Task: estimate the PBEsol result for Ag₂Bi₂TeSCl₄ [Amm2].
Answer: mass per unit volume 6.091 g/cm^3, mean nearest-neighbor separation 2.671 Å, lattice constant a 8.714 Å, b-axis length 4.100 Å, unit-cell parameter c 14.27 Å and mean S–neighbor distance (4 nearest neighbors) 2.545 Å

Task: estimate the MS2 result for Ti₂HfCN₂ [P3m1].
Answer: N(E) within ~0.4 eV of E_F 0.339 states/eV per atom

Task: estimate the r2SCAN result for Sr_Ca in 6R-CaSi₂ [R3̄m] (1 of 8 replaced).
Answer: lattice constant a 3.881 Å, unit-cell parameter c 30.54 Å, ⟨d_NN⟩ (dopant site, 7-fold coordination) 3.133 Å and per-atom volume change ΔV/V_0 1.405 %

Q: What does r2SCAN give for Si_In (next to 1 As and 3 Sb) in In₂AlGaSb₃As [P1] (1 of 8 replaced)?
A: The lattice constant a is 4.405 Å, the b-axis length is 7.611 Å, the unit-cell parameter c is 7.609 Å, the ⟨d_NN⟩ (dopant site, 4-fold coordination) is 2.574 Å and the per-atom volume change ΔV/V_0 is -0.732 %.

Q: What does r2SCAN give for neutral V_Ti in ZrTiN₂ [R3̄m] (28-atom cell, μ_i = μ_i(pure element))?
A: The E_form is 2.79 eV.

Task: estimate the HSE06 result for neutral V_In (next to 4 P) in In₂AlP₂Sb [Imm2] (30-atom host supercell) (remark: doubtful).
Answer: net magnetic moment of the simulation cell (spin only) 1 μB

Q: What does HSEsol give for a (100)-oriented surface of ramsdellite MnO₂ [Pnma] (18.1 Å thick film) (remark: not the ground state; doubtful: the step to a band edge, which was taken from another method's bands, may not hold here)?
A: The electron affinity (EA) is 6.94 eV.
In the lab, MnO2 (β, P42/mnm) shows an electron affinity of 5.29 eV (pyrolytic, n-type, high vacuum after heat treatment).

Q: What does HSE06@PBE give for a 2D form of 3R-GaSe (1L)?
A: The calculated E_g is 2.84 eV.
As measured, GaSe (R3m) has a band gap of 2.3 eV (film, doped, 3 layers, 77 K, Scanning tunnelling spectroscopy).

Q: What does PBE give for neutral V_Ge in ZnGeN₂ [R3m] (biaxially strained by -0.8% in the (0001) plane (ordered-cell indices), supercell of 28 atoms) (remark: doubtful: the moment doesn't fit the electron count, so bands are partly filled on this k-mesh)?
A: The net magnetic moment of the simulation cell (spin only) is 1.778 μB and the highest spin moment of any atom is 0.708 μB.

Q: What does vdW-DF-C09 give for the (001) surface of FeB-type TiSi [Pnma] (5.0 Å film)?
A: The N(E) within ~0.2 eV of E_F is 1.220 states/eV per atom.

Q: What does SevenNet-l3i5 (machine-learned potential) give for ZnCd3O4 [Pm-3m] (remark: doubtful: the cell and its end members may not have kept one structure)?
A: The alloy formation enthalpy from the Fm3̄m parent compounds CdO and ZnO is 66.43 meV per atom.

Q: What does r2SCAN+D3(BJ) give for C_N in SmSI-type HfNCl (ε_biaxial = +1.6%, strain plane (0001) in the ordered-cell basis, doping level 1/8)?
A: The net magnetic moment of the simulation cell (spin only) is 1 μB and the highest spin moment of any atom is 0.418 μB.

Q: What does PBE give for a neutral B interstitial in cristobalite-type BPO4 [I-4] (30-atom cell)?
A: The calculated largest energy gap near the Fermi level is 2.607 eV and the calculated HOMO-LUMO energy gap ΔE_HL is 0.697 eV.

Q: What does RPBE give for a (112̄0)-oriented surface of ScVC₂ [R3̄m] (4.6 Å thick film)?
A: The work function Φ is 3.79 eV.

Task: estimate the r2SCAN result for a 2D form of P (in-plane strain ε_xx = ε_yy = +0.8%).
Answer: E_vac − E_VBM 5.26 eV

Q: What does PBEsol+SOC give for rock-salt NbC [Fm-3m]?
A: The N(E) within ~0.4 eV of E_F is 0.369 states/eV per atom.